Formula & Space group & System & Theory & Remark & Result & experiment \\
\hline
HfTiNi2SiGe & Cm & - & SevenNet-l3i5 (machine-learned potential) & - & atomic volume 15.6 Å3/atom & - \\
wurtz-stannite Cu2MgSiSe4 & - & palladium-for-copper substitution (Pd_Cu), 1 out of 8 & DFT-r2SCAN & - & total magnetic moment per cell 1 μB; maximum site-projected spin moment 0.419 μB & - \\
HgSnSe2 & R3m & - & rVV10 & without LO-TO splitting & ω_max(Γ) 181 1/cm & - \\
YLa4Se5(110) slab & I4/mmm & 6.0 Å thick film & r2SCAN+rVV10 & - & surface energy γ 0.64 J/m2 & - \\
Sn3In3Au4Sb2 & Cm & neutral gold monovacancy (V_Au) (next to 5 In and 3 Sb), pure-element reservoirs, 36-atom supercell & DFT-HSE06 & doubtful: it includes the strain energy of another functional's geometry & defect formation enthalpy ΔHf 0.79 eV & - \\
Sn2Hf6Ge & - & (10-10)-cut slab, ~13 Å thick, indexed on the ordered crystal's axes, outermost Sn replaced by Pb & SCAN+rVV10 & - & electronic DOS in a window of about ±0.2 eV centered on the Fermi energy 0.791 states/eV per atom & - \\
Ti2PbBaO6 & Amm2 & neutral oxygen monovacancy (V_O) (site 2 of 4), pure-element reservoirs, 30-atom supercell & DFT-r2SCAN & - & defect formation enthalpy ΔHf 5.36 eV & - \\
Au2Mg2Ba & I4/mmm & lithium-for-gold substitution (Li_Au), 1 out of 10 & DFT-HSE06 & - & substitution energy 1.42 eV & - \\
NiRh(100) slab & I41/amd & 7.2 Å thick film & DFT-r2SCAN & doubtful: the cells may be in different spin or electronic states, so their differences needn't come from the stated change & electron work function 5.07 eV & - \\
Al3Sc2La & - & (110)-cut slab, ~12 Å thick, indexed on the ordered crystal's axes, outermost Al replaced by In & SCAN+rVV10 & - & electronic DOS in a window of about ±0.2 eV centered on the Fermi energy 0.664 states/eV per atom & - \\
ZnAuTi4C2 & P-6m2 & - & DFT-HSE06 & - & electronic DOS in a window of about ±0.2 eV centered on the Fermi energy 0.482 states/eV per atom & - \\
In2Te2S3 & C2/m & - & rev-vdW-DF2 & doubtful: the cell and its end members may not have kept one structure & In2Te5–In2S5 mixing energy (C2/m endmembers as reference) -27.03 meV atom⁻¹ & - \\
Ni4Pt4Fe3 & Immm & - & optPBE-vdW & - & electronic DOS in a window of about ±0.4 eV centered on the Fermi energy 1.067 states/eV per atom; spin polarisation in the vicinity of the Fermi level -38.78 %; maximum site-projected spin moment 2.896 μB & - \\
TaMo3Se6Te2 & Cm & - & DFT-r2SCAN & - & electronic DOS in a window of about ±0.4 eV centered on the Fermi energy 0.364 states/eV per atom & - \\
V2Mg3O8(0001) slab & R-3m & 9.1 Å thick film & DFT-r2SCAN & - & surface energy γ 1.73 J/m2 & - \\
Mn2TaHf & P4/mmm & - & BEEF-vdW & - & magnetic moment 0.11 μ_B/atom & - \\
AuAsTe(010) slab & Pnma & 9.0 Å thick film & DFT-r2SCAN & doubtful: the gap is so narrow that the bands may be crossed or inverted & calculated direct gap Eg,dir 0.131 eV & - \\
rock-salt MgSe & Fm-3m & Ga substituting for Mg, 1 in 16 & DFT-r2SCAN & - & substitution energy 2.74 eV & - \\
AgCu & P21/m & (001) surface, 12.0 Å film & GAM & - & electronic DOS in a window of about ±0.2 eV centered on the Fermi energy 0.293 states/eV per atom & - \\
Bi2ZrHf3P2 & P3m1 & tantalum-for-zirconium substitution (Ta_Zr), 1 out of 4 & v2-sregTM & - & electronic DOS in a window of about ±0.4 eV centered on the Fermi energy 0.286 states/eV per atom & - \\
Ge4Si & I41/amd & - & DFT-HSE06 & - & calculated direct gap Eg,dir 0.941 eV & Si0.2Ge0.8 (hexagonal (lonsdaleite, 2H) random alloy, P63/mmc): band gap 0.57 eV (nanostructure, 4 K, photoluminescence) \\
W4STe7 & Pm & - & DFT (LDA) & - & calculated maximum bandgap in the neighbourhood of the Fermi energy 0.578 eV; calculated energy gap between occupied and unoccupied states 0.578 eV & - \\
Cu2CaSi & R-3m & - & DFT-PBEsol & - & lowest zone-centre optic mode frequency (negative when imaginary) 107.6 1/cm & - \\
GaTi3(111) slab & Pm-3m & 9.2 Å thick film & SG4 & - & surface energy γ 2.14 J/m2 & - \\
Mn3N2 & - & (101) film, about 11 Å thick & DFT-r2SCAN & not the ground state; doubtful & electron work function 4.12 eV & - \\
AgZn2F5 & Cmcm & - & PET-MAD-S 1.6 (machine-learned potential) & - & E_f -2.23 eV/atom & - \\
SrRbCl3(001) slab & Pnma & 7.6 Å thick film & HISS & - & electron affinity 1.69 eV & - \\
ReZrSe4 & C2/m & two-dimensional structure, 1 layer thick & DFT-r2SCAN & - & electron work function 5.47 eV & - \\
CsGaBiH & P3m1 & neutral H interstitial, 36-atom cell, from the pure elements & DFT-PBEsol & doubtful & defect formation enthalpy ΔHf 0.62 eV & - \\
chalcopyrite ZnSnAs2 & I-42d & Be substituting for Zn, 1 in 8 & GW (G0W0 from r2SCAN) & - & calculated maximum bandgap in the neighbourhood of the Fermi energy 0.716 eV; calculated energy gap between occupied and unoccupied states 0.716 eV & undoped ZnSnAs2 (I-42d): band gap 0.73 eV \\
InCuNi2 & I4/mmm & - & SevenNet-0 (machine-learned potential) & - & lowest zone-centre optic mode frequency (negative when imaginary) 127.8 1/cm & - \\
AgPdZrMg & F-43m & - & DFT-PBEsol & - & lowest zone-centre optic mode frequency (negative when imaginary) 81.50 1/cm & - \\